1T-platinum ditelluride ((0001) in-plane biaxial strain of +1%) was studied in HSE06 (remark: doubtful), where its average electron speed at the Fermi level equals 5.609 10⁵ m/s. Within r²SCAN+rVV10, trigonal W$_2$Ti$_2$S$_5$Se$_3$ [P3m1] is found to have an electronic density of states near the Fermi level (within about 0.4 eV) of 0.355 states/eV per atom. Within HSE06, orthorhombic V$_2$TaNbO$_8$ [Cmm2] (in the ferromagnetic phase) is found to have a largest single-site spin moment (m$_{max}$) of 1.857 Bohr magnetons. Within r2SCAN, cubic NbMoRuCo [F-43m] (uniaxial [111] strain of +1.2%) is found to have a magnetic moment of 0.74 μ_B/atom. orthorhombic Sn$_2$Pb$_3$Si$_3$ [Amm2] was studied in PBEsol, where its electronic density of states near the Fermi level (within about 0.2 eV) equals 0.153 states/eV per atom. Within rev-vdW-DF2, NbWS2Se2 [Pm] (+1.6% biaxial strain in the (001) plane, other dimensions held) is found to have an electronic density of states near the Fermi level (within about 0.4 eV) of 0.392 states/eV per atom, an E$_{strain}$ of 6.710 meV/atom and a half-trace of the in-plane stress tensor (compression negative) of 3.459 GPa. BaHfSe3 [I4/mcm] was studied in PET-MAD-S 1.6 (machine-learned potential) (remark: without LO-TO splitting), where its maximum zone-center phonon frequency (no LO-TO splitting) equals 261 cm⁻¹. In2SnC [P63/mmc] was studied in r2SCAN, where its ΔH$_f$ equals 0.60 eV/atom. monoclinic Pt$_2$NiAgCo$_8$ [P2/m] (uniaxial [010] strain of +1%) was studied in HSE06, where its electronic density of states near the Fermi level (within about 0.4 eV) equals 0.268 states/eV per atom, its spin polarization ratio near the Fermi energy equals -37.57 % and its largest single-site spin moment (m$_{max}$) equals 2.283 Bohr magnetons. AlB2-type CrB2 [P6/mmm] was studied in TM, where its ΔH$_f$ equals -0.41 eV/atom. In the lab, it shows a formation enthalpy of -129.8 kJ/mol (hexagonal). Within r2SCAN, monoclinic HfTiTa$_2$Si$_8$ [P2] is found to have a mean atomic volume of 14.7 Å^3/atom. monoclinic C$_{10}$H$_4$Br$_4$N$_2$ [Cc] (external pressure of 2 GPa) was studied in HSE06+D3(BJ), where its mean atomic volume equals 13.4 Å^3/atom. Experiment gives C10H4Br4N2 (Cc) at ambient pressure a volume of 15.21 Å³/atom (110 K, diffraction). triclinic C$_{14}$H$_4$I$_6$N$_4$ [P-1] was studied in HSE06+D3(BJ), where its theoretical smallest valence-to-conduction band gap at the same k-point equals 2.320 eV. tetragonal TiFe$_2$In [P4/mmm] was studied in PBEsol, where its mean atomic volume equals 13.5 Å^3/atom. tetragonal SmNiSi [I4$_1$md] was studied in HSE06, where its mean atomic volume equals 18.9 Å^3/atom. cubic YAgCuSn [F-43m] was studied in MACE-MPA-0 (machine-learned potential), where its ΔH$_f$ equals -0.35 eV/atom.